Within HISS, D03 Fe3Ge (+3% biaxial strain in the (110) plane) (remark: doubtful: the cells may be in different spin or electronic states, so their differences needn't come from the stated change) is found to have a magnetic moment of 2.13 μB per atom. Experimentally, unstrained Fe3Ge (Fm-3m) has a saturation moment per atom of 1.323 μB (saturation magnetisation).
Within r²SCAN, Cd6SnO8 in Fm-3m, cubic is found to have a volume of 13.7 Å³ per atom.
Within r²SCAN, B2 AlRu in Pm-3m is found to have a lattice constant a of 2.983 Å, a density of 8.013 g/cm³, a mean distance to the nearest neighbour of 2.583 Å and a mean distance from Al to its 8 nearest neighbours of 2.583 Å. Measurements on it find a = 2.992 Å (diffraction) and a density of 7.95 g/cm³ (B2).
Within mBEEF, Mn2CoZn in P4mm (+1.5% biaxial strain in the (100) plane) is found to have a density of states within about 0.2 eV of the Fermi level of 0.750 states/eV per atom, a mean Fermi velocity of 2.750 10⁵ m/s, a spin polarisation near the Fermi level of -51.69 % and a largest spin moment on one atom of 3.991 μB.